Computed values

According to r²SCAN+D3(BJ), Ba3C (space group Cmme) (on the lattice of Ba3O) has a DOS near E<sub>F</sub> (about ±0.2 eV) of 1.065 states/eV per atom. Experimentally, Fe2Sn (P63/mmc) has a volume of 13.45 Å³/atom (diffraction). According to PET-OMat-S (machine-learned potential), the Fe-Sn compound Fe<sub>2</sub>Sn (space group P-3m1, trigonal) has a volume of 14.4 Å^3/atom. At the r²SCAN level, ScTaO<sub>4</sub> (scandium orthotantalate) (space group I4<sub>1</sub>/a, tetragonal) (at 20 GPa) (remark: doubtful) shows a hole conductivity effective mass (directional harmonic mean) of 1.486 m₀. According to HSE, Be<sub>2</sub>GeSiAs<sub>4</sub> (space group Fmm2, orthorhombic) has a theoretical bandgap energy of 0.94 eV. At the WC level, rhombohedral calcium fluosilicate (space group R-3, No. 148) shows a theoretical lowest direct bandgap of 7.718 eV. At the GGA-PBEsol level, calcium niobium nitride (Ca<sub>2</sub>NbN<sub>3</sub>) (space group C2/c, monoclinic) shows a theoretical lowest direct bandgap of 2.376 eV. At the r²SCAN level, BaCa2NP (space group P4/mmm) shows a calculated density of 3.535 g/cm3, a nearest-neighbor distance averaged over all atoms of 2.655 Å and a lattice constant a of 4.806 Å. According to r²SCAN, SbCr2AlO6 (space group R3) has a net magnetization of 0.60 Bohr magnetons per atom. At the rVV10 level, C4H10F4GeS2 (space group P21/c) shows a theoretical bandgap energy of 3.93 eV. According to HSE, CsY2TlSe4 (space group P-6m2) has a theoretical lowest direct bandgap of 3.070 eV. At the HSE level, CuCr5Se8 (space group F-43m) (+1.2% biaxial strain in the (001) plane) shows a theoretical bandgap energy of 0.00 eV. According to GGA-PBEsol, chromium molybdenum oxide (CrMoO<sub>6</sub>) (space group P4/mmm, tetragonal) (at 7.5 GPa) has a DOS near E<sub>F</sub> (about ±0.2 eV) of 0.464 states/eV per atom. According to HSE, Zr<sub>2</sub>Hf<sub>2</sub>SSe<sub>7</sub> (space group P3m1, trigonal) (in the Hf<sub>2</sub>Ti<sub>2</sub>SSe<sub>7</sub> lattice) (remark: doubtful) has a theoretical lowest direct bandgap of 1.584 eV. According to r²SCAN, platinum aluminum silicide (Pt<sub>6</sub>Al<sub>8</sub>Si) (space group R-3, rhombohedral) (in the Pt<sub>6</sub>Ga<sub>8</sub>Si lattice) has a nearest-neighbor distance averaged over all atoms of 2.544 Å and an average distance from the Al site to its first coordination shell of 2.788 Å. According to r²SCAN, KCrF6 (space group R-3) (spins parallel) has a net magnetization of 0.12 Bohr magnetons per atom. According to GGA-PBEsol, Au<sub>2</sub>AgCuBa<sub>4</sub>O<sub>8</sub> (space group I4/mmm, tetragonal) (at 5 GPa) has a theoretical bandgap energy of 0.00 eV.